First-principles data

HfZrN2 (space group P4/mmm) | AM05 (remark: doubtful) | average band velocity magnitude at EF: 10.21 10⁵ m/s
tetragonal tin lead sulfide SnPbS2 (space group P4/mmm, No. 123) | DFT (PBEsol) | V/N: 24.7 A^3/atom
L12 LuGa3 | PET-OMAD-S (machine-learned potential) (remark: without LO-TO splitting) | maximum zone-center phonon frequency (no LO-TO splitting): 180 cm-1
monoclinic cobalt nickel carbide Co3NiC2 (space group Pm, No. 6), -2.4% equibiaxial strain in (001) | SevenNet-0 (machine-learned potential) | V/N: 9.2 A^3/atom
hexagonal cesium copper chloride CsCuCl3 (space group P6_3/mmc, No. 194) | DFT (PBEsol) | V/N: 25.5 A^3/atom [measured: CsCuCl3 (P6122): volume = 26.94 Å³/atom (diffraction)]
hexagonal titanium nitride TiN (space group P6_3/mmc, No. 194), cell parameters taken from MoN | DFT (PBEsol) | mean NN distance: 2.153 Å | mean bond length between the Ti site and its 6 nearest neighbours: 2.162 Å
w-BN | DFT (PBE) | calculated bandgap energy: 5.18 eV [measured: BN (phase not stated): band gap = 6.4 eV (300 K, indirect)]
Pb2GeSn (space group P3m1) | r2SCAN meta-GGA | density of electronic states g(E) within roughly 0.2 eV on either side of the Fermi level: 0.315 states/eV per atom
trigonal CaMn2SbBi (space group P3m1, No. 156) | DFT-LDA | lattice constant a: 4.241 Å | lattice parameter c: 7.512 Å | ρ: 6.821 g/cm^3 | mean NN distance: 2.662 Å | d_min(Ca–first shell): 3.085 Å | largest Ca–ligand distance in the first coordination shell: 3.155 Å
orthorhombic MoSeO6 (space group Pmn2_1, No. 31), cell parameters taken from MoTeO6 | rev-vdW-DF2 (remark: doubtful) | density of electronic states g(E) within roughly 0.4 eV on either side of the Fermi level: 0.348 states/eV per atom
Cr2HfCN2 (space group I4/mmm), +4.5% shear strain between [110] and [001] | DFT (PBE) (remark: not the ground state) | density of electronic states g(E) within roughly 0.2 eV on either side of the Fermi level: 0.570 states/eV per atom | electron spin polarization in an energy window around EF: 59.22 % | maximum atom-resolved spin moment: 2.501 μ_B | strain energy per atom: 8.219 meV/atom | shear stress: 5.537 GPa
trigonal Si3P4 (space group P31c, No. 159) | PET-OMat-S (machine-learned potential) | ΔHf: -0.02 eV/atom